DFT results

Crystal & Symmetry & Case & measured & Theory & Result \\
\hline
GeSe2 & C2/m & no spin & GeSe2 (orthorhombic): density = 4.345 g/cm³; GeSe2 (phase not stated): cohesive energy = 3.14 eV per atom (heats of formation) & r2SCAN+rVV10 & density 4.79 g/cm³; cohesive energy 3.43 eV/atom \\
S$_{6}$Sb$_{3}$Sc & C2/m, monoclinic & - & - & r2SCAN+rVV10 & formation energy -0.8 eV/atom \\
AlMn$_{2}$Zn & P4/mmm, tetragonal & - & - & r²SCAN & density 6.06 g/cm³; energy above competing phases 26 meV/atom; cohesive energy 3.07 eV/atom; states at Fermi level 0.46 per eV per atom \\
CoAl3O6 & R32 & - & - & r²SCAN & density 4.60 g/cm³; energy above competing phases 24 meV/atom; cohesive energy 6.04 eV/atom \\
CrMoPtRh$_{5}$ & Amm2, orthorhombic & - & - & r²SCAN & theoretical band gap 0.0 eV \\
Co$_{2}$Li$_{2}$O$_{12}$S$_{3}$ & Pbcn, orthorhombic & - & - & r2SCAN+U fit to orders & magnon bandwidth by the fit to orders 3 meV; Curie-Weiss temperature by the fit to orders -12 K; magnon speed by the fit to orders 1.3 km/s; mean-field Néel temperature by the fit to orders 14 K \\
Co$_{2}$Th & P4$_{3}$32, cubic & - & - & r²SCAN & net magnetic moment 0.6 μB/atom \\
IrNi$_{6}$ & P6$_{3}$/m, hexagonal & - & - & r²SCAN & net magnetic moment 0.8 μB/atom \\
CaMg$_{15}$Si$_{8}$ & F$\bar{4}$3m, cubic & - & - & r²SCAN & shear modulus 46 GPa; Young's modulus 109 GPa \\
Ca$_{3}$GaLaSb$_{4}$ & Cmcm, orthorhombic & - & - & r²SCAN & theoretical band gap 0.0 eV \\
Mg3MoN4 & P-6m2 & - & - & r²SCAN & shear modulus 142 GPa; Young's modulus 344 GPa \\
BRe & Cmcm, orthorhombic & - & - & r²SCAN & volume 10 Å³/atom \\
Ga$_{2}$MoO$_{6}$ & P4$_{2}$/mnm, tetragonal & - & - & r2SCAN+U & volume 10 Å³/atom \\
Ag$_{4}$F$_{16}$K$_{3}$Tl & P422, tetragonal & - & - & r²SCAN & density 4.71 g/cm³; energy above competing phases 48 meV/atom; cohesive energy 3.09 eV/atom; states at Fermi level 0.43 per eV per atom \\
Pt5Se4 & P21/c & no spin & Pt5Se4 (P21/c): volume = 18.35 Å³/atom (diffraction) & r2SCAN+rVV10 & volume 20 Å³/atom \\
BaTaAg & P-3m1 & - & - & r²SCAN & volume 34 Å³/atom \\
C$_{2}$Mg$_{19}$N$_{7}$OS$_{2}$Sb & P6$_{3}$/mmc, hexagonal & - & - & diffusion Monte Carlo on cohesion (with LDA's fixed nodes) & cohesive energy by diffusion Monte Carlo 3.59 eV per atom \\
Co$_{3}$In$_{2}$P$_{4}$ & I4/mmm, tetragonal & - & - & r2SCAN+rVV10 & formation energy -0.1 eV/atom \\
Cu$_{2}$Se$_{3}$ & Pmn2$_{1}$, orthorhombic & - & - & r2SCAN+rVV10 & density 6.25 g/cm³; energy above competing phases 28 meV/atom; cohesive energy 3.41 eV/atom; states at Fermi level 0.58 per eV per atom \\
ZnCO3·5H2O & P-1 & - & - & r2SCAN+rVV10 & formation energy -1.2 eV/atom \\
Fe$_{2}$LiPt$_{9}$ & P4/mmm, tetragonal & - & - & r²SCAN & largest atomic moment 3.54 μB; magnetisation 0.60 T; size of the spin polarisation at Fermi level 9 %; lead of parallel spins over the best other order 18 meV per magnetic atom \\
Co$_{2}$Ga$_{3}$ & P4, tetragonal & - & - & r²SCAN & net magnetic moment 0.0 μB/atom \\
LaNbO$_{6}$Pt & P2$_{1}$/c, monoclinic & - & - & r²SCAN & formation energy -2.4 eV/atom \\
perovskite N$_{2}$OSmTa & - & - & - & r2SCAN+rVV10 & formation energy -2.2 eV/atom \\